| compound | symmetry | case | method | remark | result | measured |
|---|---|---|---|---|---|---|
| MgSSe5Zn5 | Pm | I_Se center (site 5 of 5), 1 out of 10 | HSE06 hybrid DFT | - | computed widest gap near the Fermi level 2.331 eV; computed gap between filled and empty levels 0.000 eV | - |
| chalcopyrite AgAlSe2 | I-42d | Bi substituting for Ag, 1 in 8 | HSE06 hybrid DFT | doubtful | computed widest gap near the Fermi level 0.933 eV | undoped AgAlSe2 (chalcopyrite, I-42d): band gap 2.55 eV |
| Cu2CdSnTe4 | I-42m | Ca substituting for Cd, 1 in 4 | HSE06 hybrid DFT | - | computed widest gap near the Fermi level 0.815 eV; computed gap between filled and empty levels 0.815 eV | - |
| AgCrP2S6 | P2/c | Cd_Ag center, 1 out of 4 | HISS | not the ground state; doubtful | computed widest gap near the Fermi level 1.257 eV | undoped AgCrP2S6 (P2/c): optical gap 1.32 eV (300 K, absorption onset from transmission and reflection) |
| 9R perovskite BaO3Si | - | Ni_Si center (site 1 of 2), 16.7% Ni doping | HSE06 hybrid DFT | - | computed widest gap near the Fermi level 3.199 eV; computed gap between filled and empty levels 3.199 eV | - |
| SrMoGeO5 | C2/c | neutral O vacancy (site 1 of 3), 32-atom cell | HISS | - | computed widest gap near the Fermi level 0.486 eV; computed gap between filled and empty levels 0.486 eV; net spin moment of the cell 10 μB; largest spin moment on one atom 1.844 μB | - |
| 4H-SZn | P63mc | As_Zn center (site 2 of 2), 1 out of 16 | B3PW91 | - | computed widest gap near the Fermi level 1.496 eV; computed gap between filled and empty levels 0.000 eV; net spin moment of the cell 1 μB; largest spin moment on one atom 0.323 μB | undoped SZn (4H, P63mc): band gap 3.85 eV |
| kesterite Cu2Se4SnZn | I-4 | Co_Cu center (site 1 of 2), 1 out of 8 | HSE06 hybrid DFT | doubtful: the moment doesn't fit the electron count, so bands are partly filled on this k-mesh | computed widest gap near the Fermi level 0.671 eV; computed gap between filled and empty levels 0.000 eV; net spin moment of the cell 2.75 μB; largest spin moment on one atom 2.514 μB | undoped Cu2Se4SnZn (tetragonal (kesterite or stannite), I-4): band gap 0.93 eV (300 K, spectroscopic ellipsometry) |